wurtzite GaP, +3% equibiaxial strain in (11-20) by vdW-DF2 -> calculated direct band gap 1.134 eV [experimental value: GaP (P63mc): band gap 2.19 eV (nanostructure, film, 10 K, photoluminescence excitation)]
8H-ZnS [P6_3mc] by PBEsol+D3(BJ) -> calculated direct band gap 2.424 eV [experimental value: band gap 3.83 eV (8H)]
LaCuNCl [R3m], at 6 GPa by GGA-PBEsol -> calculated direct band gap 2.087 eV
MgO [Fm-3m], +3% uniaxial strain along [111], other dimensions held by GW (G₀W₀@LDA) -> calculated direct band gap 7.055 eV [experimental value: unstrained MgO (rock-salt, Fm-3m): band gap 8.0 eV (approximate value)]
YSc2InN4 [I-4m2], uniaxial strain ε = -2% along [001] by LDA -> calculated direct band gap 0.517 eV
NaOH [R3m] by GW (G₀W₀@PBEsol) -> calculated direct band gap 6.391 eV
rutile (TiO2), at 12 GPa by PW91 -> calculated direct band gap 1.872 eV [experimental value: TiO2 (rutile, P42/mnm) at ambient pressure: smallest direct gap 3.2 eV]
Cd3Se2Te [P3m1] by GGA-PBE (remark: doubtful: the gap is so narrow that the bands may be crossed or inverted) -> calculated direct band gap 0.056 eV